Calculated properties

Compound, Theory, Formation energy [eV/atom], experiment
orthorhombic PdS2, r²SCAN+rVV10, -0.34, "formation enthalpy -81 kJ/mol (298 K, thermochemical tables)"